Computed values

When the (11-20) surface of SrBeSbH in P3m1 (4.2 Å film) is calculated with MS-PBEl, the calculated bandgap energy is 1.66 eV.
When neutral antisite Ga on the In sublattice (Ga$_{\mathrm{In}}$) in magnesium indium gallium oxide Mg$_2$In$_3$GaO$_8$ in R-3m (56-atom simulation cell) is calculated with DFT (r2SCAN), the average outward movement of the atoms coordinating the defect site is -0.138 Å and the maximum host-atom displacement Δr$_{max}$ is 0.154 Å.
When the (100) surface plane of intermetallic CaRh$_2$Al$_2$ in P4/mbm (slab thickness = 7.4 Å) is calculated with PET-MAD-S 1.6 (machine-learned potential), the surface energy is 1.90 J/m².
When the (010) surface plane of B$_5$P$_2$AsSb$_2$ in Imm2 (slab thickness = 6.8 Å) is calculated with hybrid DFT (HSE06), the calculated lowest direct band-gap energy E$_{dir}$ is 1.304 eV.
We ran HISS on the (11-20) surface plane of KMnSbI$_6$ in P312 (slab thickness = 15.1 Å) (remark: doubtful: the result may have an error that comes from the set-up or the analysis) and found that its highest spin moment of any atom is 4.731 Bohr magnetons.
When the mercury strontium oxide HgSrO$_2$ in R-3m is calculated with DFT (r2SCAN), the mean atomic volume is 20.2 Å³ per atom. Experiment gives HgSrO2 (P3221) a volume of 20.14 Å³/atom (diffraction).
When a (001)-oriented slab of intermetallic Ir$_2$Ni (approx. thickness: 12 Å, orientation: {110} (parent cubic basis)) is calculated with hybrid DFT (HSE06), the N(E) within ~0.2 eV of E$_F$ is 0.777 states/eV per atom.
When intermetallic Mg$_4$YPt$_2$ in P4$_2$/mnm is calculated with DFT (PBEsol), the N(E) within ~0.4 eV of E$_F$ is 0.533 states/eV per atom.
We ran WC on the cesium magnesium phosphide Cs$_4$MgP$_2$ in R-3m and found that its formation enthalpy is -0.46 eV/atom.
When a neutral O vacancy (site 1 of 9) in GaAlO3 in Cm (30-atom cell) is calculated with HISS, the calculated largest E$_g$ near the Fermi energy is 4.636 eV and the calculated E$_{LUMO}$ − E$_{HOMO}$ is 4.636 eV. In experiments on GaAlO3 (alloy, R-3c), the band gap is 6.45 eV (film, XPS energy-loss onset).
When the (110) surface plane of intermetallic Zr$_2$PdAl in P4/mmm (slab thickness = 10.6 Å) is calculated with DFT (r2SCAN), the surface energy is 1.62 J/m².
When ordered Zr$_{0.5}$Ti$_{0.5}$Se$_2$ in C2/m is calculated with r2SCAN+D3(BJ), the mean atomic volume is 23.7 Å³ per atom. Experimentally, Zr0.5Ti0.5Se2 (P2/m) has a volume of 23.13 Å³/atom (diffraction).
When Zn3AlGa4 in R-3m is calculated with HISS, the mean atomic volume is 16.8 Å³ per atom.
When a neutral Rh-on-Sn antisite in CrRh2Sn in I4/mmm (32-atom cell, from the pure elements) is calculated with DFT (PBEsol), the energy of formation is 1.51 eV.
When substitutional P on the Al site (P$_{\mathrm{Al}}$) in aluminium oxide in Pbcn (substitution level 1/16) is calculated with DFT (r2SCAN), the substitution energy is 6.68 eV.
When the (11-20) surface plane of intermetallic Fe$_3$Co$_2$Ni in P3m1 (slab thickness = 3.7 Å) is calculated with PET-OMat-S (machine-learned potential) (remark: not the ground state), the surface energy is 2.39 J/m².
When substitutional Zn on the Ag site (Zn$_{\mathrm{Ag}}$) in intermetallic Ag$_2$Cu$_3$Al$_8$ in Cmmm (substitution level 1/4) is calculated with DFT (r2SCAN), the N(E) within ~0.4 eV of E$_F$ is 0.249 states/eV per atom.
When a sheet of Ge18S18AsSe17 is calculated with DFT (LDA) (remark: doubtful), the E$_{vac}$ − E$_F$ is 4.05 eV.
When neutral antisite Na on the Sn sublattice (Na$_{\mathrm{Sn}}$) in intermetallic Na$_{10}$SrSn$_{12}$ in I-43m (46-atom simulation cell) is calculated with hybrid DFT (HSE06) (remark: doubtful: the result may have an error that comes from the set-up or the analysis), the highest spin moment of any atom is 0.101 Bohr magnetons.
When a (110) film of Ti2VSn (about 12 Å thick (on the ordered crystal's own axes), with Si for the outermost Sn) is calculated with BEEF-vdW (remark: doubtful: the cells may be in different spin or electronic states, so their differences needn't come from the stated change), the N(E) within ~0.2 eV of E$_F$ is 0.914 states/eV per atom.
We ran DFT (PBEsol) on Cd$_4$SnGe$_3$As$_8$ in I-4m2 and found that its N(E) within ~0.4 eV of E$_F$ is 0.218 states/eV per atom and its formation energy referenced to the P-4m2 phases of CdGeAs$_2$ and CdSnAs$_2$ is 3.838 meV per atom.
We ran OFR2 on neutral interstitial O (O$_{\mathrm{i}}$) in potassium lithium iridium oxide KLi$_6$IrO$_6$ in R-3m (28-atom simulation cell) and found that its N(E) within ~0.4 eV of E$_F$ is 0.264 states/eV per atom, its DOS spin polarization near E$_F$ is -68.83 %, its total spin moment per cell is 4 Bohr magnetons and its highest spin moment of any atom is 1.222 Bohr magnetons.
When the (100) surface of Sr2Cu2CoO2S2 in I4/mmm (5.7 Å film) is calculated with hybrid DFT (HSE06), the highest spin moment of any atom is 2.544 Bohr magnetons.
We ran PET-OMat-S (machine-learned potential) on the (100) surface plane of intermetallic TaV$_4$Ga$_3$ in Immm (slab thickness = 8.5 Å) and found that its surface energy is 1.98 J/m².
When a 2D sheet of MoSeTe in Pnnm (3 ML) is calculated with rVV10, the cleavage energy E$_{cl}$ is 0.48 J/m².
When LiNbO3-type ZnSnO3 in R3c is calculated with DFT (PBEsol), the elastic constant C$_{44}$ is 73.18 GPa, the Poisson's ratio (Hill) is 0.316, the longitudinal sound velocity v$_l$ (polycrystalline) is 6.495 km s⁻¹, the transverse wave speed c$_T$ in a polycrystalline solid is 3.370 km s⁻¹ and the θ$_D$ from elastic constants is 501.4 K.
We ran EAM (force field) on intermetallic FeCo$_2$Ni$_2$ in I4mm and found that its incompressibility is 164 GPa.
We ran DFT (PBEsol) on the (11-20) surface plane of intermetallic SrLaIr$_2$Ga$_2$ in P-3m1 (slab thickness = 4.3 Å) (remark: doubtful) and found that its N(E) within ~0.2 eV of E$_F$ is 0.595 states/eV per atom.
We ran optPBE-vdW on intermetallic Ti$_5$AlPb$_2$ in I4/mcm (remark: doubtful: it includes the strain energy of another functional's geometry) and found that its formation enthalpy is -0.15 eV/atom.
We ran DFT (r2SCAN) on a neutral vacant vanadium site (Va$_{\mathrm{V}}$) in vanadium molybdenum germanide VMo$_5$Ge$_2$ in P-4m2 (32-atom supercell, referenced to the pure elements) (remark: doubtful) and found that its energy of formation is 2.65 eV.
We ran DFT (PBEsol) on intermetallic SrCuSn$_2$ in Cmcm and found that its N(E) within ~0.2 eV of E$_F$ is 0.337 states/eV per atom.
We ran r2SCAN+SOC on intermetallic AuInSn in P6$_3$mc and found that its N(E) within ~0.4 eV of E$_F$ is 0.384 states/eV per atom.